When monoclinic PbCdSn2Se4 [No. 10] (under uniaxial strain of -1.5% in the [100] direction) is calculated with PBEsol, the volume is 25.8 Å³ per atom. We ran r2SCAN on hexagonal Mg2NiAl3 [No. 194] and found that its volume is 16.1 Å³ per atom. When trigonal HfTi2S5Se [No. 156] is calculated with rVV10, the volume is 21.2 Å³ per atom. We ran r2SCAN-L on VSi2 [Cmcm] and found that its volume is 13.1 Å³ per atom. In the lab, VSi2 (P6422) shows a volume of 12.82 Å³/atom (diffraction). When Ta2AlC MAX phase (-1% isotropic strain within the (11-20) plane) is calculated with PBEsol, the volume is 13.9 Å³ per atom. We ran PBEsol on trigonal TiNi2P2 [No. 164] and found that its volume is 13.0 Å³ per atom. We ran PET-OMat-S (machine-learned potential) on rhombohedral BaIr2Cu [No. 160] (-1.2% isotropic strain within the (0001) plane) and found that its volume is 22.8 Å³ per atom. When tetragonal Sc3S4 [No. 139] (-0.8% isotropic strain within the (100) plane) is calculated with BEEF-vdW, the volume is 19.7 Å³ per atom. We ran LDA on Zr2VS2Se4 [P3m1] and found that its volume is 20.8 Å³ per atom. When Sn5C2Ge3 [R3m] (at 4 GPa) is calculated with MACE-MPA-0 (machine-learned potential), the volume is 22.4 Å³ per atom. When triclinic CuPbAsO4 [No. 2] (+0.75% isotropic strain within the (001) plane) is calculated with r2SCAN (remark: doubtful: a label or description may not fit the structure that was computed), the volume is 15.5 Å³ per atom. We ran PBEsol on rhombohedral ScGaAl2N4 [No. 160] (+1.5% isotropic strain within the (0001) plane) and found that its volume is 11.9 Å³ per atom.